Computed values

## HgO in P3221, +0.75% uniaxial strain along [1-100]
PBE+D3 results
cell volume per atom: 16 Å³/atom
expt.: unstrained HgO (Imm2): volume = 16.13 Å³/atom (diffraction)

## AlB<sub>7</sub>N<sub>8</sub> in #44
PBE+D3(BJ) results
cell volume per atom: 10 Å³/atom

## BiSbSe<sub>2</sub>Te in #160
PET-OMAD-S+D3(BJ) (machine-learned potential) results
cell volume per atom: 27 Å³/atom

## GeZrO<sub>3</sub> in #221
PET-OMat-S (machine-learned potential) results
cell volume per atom: 14 Å³/atom

## LaRu<sub>3</sub>As<sub>2</sub> in #191, -1.6% biaxial strain in the (0001) plane
MACE-MPA-0 (machine-learned potential) results
cell volume per atom: 17 Å³/atom

## W<sub>3</sub>MoS<sub>8</sub> in #187, -4.5% biaxial strain in the (0001) plane
DFT (LDA) results
cell volume per atom: 16 Å³/atom

## SrNi2As2 in I4/mmm
MACE-MPA-0 (machine-learned potential) results
cell volume per atom: 18 Å³/atom

## Pt<sub>3</sub>Cd<sub>3</sub>Pb<sub>2</sub> in #25
PET-OMat-S (machine-learned potential) results
cell volume per atom: 22 Å³/atom

## Cd4Zn3S7 in Imm2
PET-OMAD-S+D3(BJ) (machine-learned potential) results
cell volume per atom: 22 Å³/atom

## B<sub>2</sub>S<sub>2</sub>Te in #109
PET-OMat-S (machine-learned potential) results
cell volume per atom: 17 Å³/atom

## NaYAsBr in R3m, at 8 GPa
DFT (LDA) results
cell volume per atom: 22 Å³/atom

## TiSi in Cmmm, -1.5% biaxial strain in the (001) plane
PET-OMAD-S (machine-learned potential) results
cell volume per atom: 14 Å³/atom

## Sr<sub>2</sub>HfSnO<sub>6</sub> in #123
DFT-PBEsol results
cell volume per atom: 14 Å³/atom

## C₂GaV in R3m
r2SCAN+rVV10 results
cell volume per atom: 12 Å³/atom

## Sr<sub>2</sub>SnTiO<sub>6</sub> in #38
DFT-PBEsol results
cell volume per atom: 13 Å³/atom

## Nb in Im-3m
DFT-r2SCAN results
cell volume per atom: 18 Å³/atom
expt.: volume = 18.56 Å³/atom (diffraction)

## In<sub>3</sub>AlAs<sub>4</sub> in #8, -1% biaxial strain in the (001) plane
DFT-PBEsol results
cell volume per atom: 26 Å³/atom

## AuCuSnBi in #156
PET-OMat-S (machine-learned potential) results
cell volume per atom: 23 Å³/atom

## Ni2GeSi in Pmm2, -1.5% uniaxial strain along [100]
DFT-PBEsol results
cell volume per atom: 12 Å³/atom

## PdCo2Pt3Ni2 in P4mm
DFT-PBEsol results
cell volume per atom: 13 Å³/atom

## InGa4AlN6 in P3m1
GFN1-xTB (tight binding) results
cell volume per atom: 13 Å³/atom

## Cd<sub>3</sub>MnAs<sub>2</sub>I<sub>2</sub> in #156, -1% uniaxial strain along [1-100]
DFT-PBEsol results
cell volume per atom: 32 Å³/atom

## BN in #216, at 1.5 GPa
revPBE results
cell volume per atom: 6 Å³/atom
expt.: BN (F-43m) at ambient pressure: volume = 5.91 Å³/atom (diffraction)

## As<sub>2</sub>PCl in #156
PBE+D3(BJ) results
cell volume per atom: 20 Å³/atom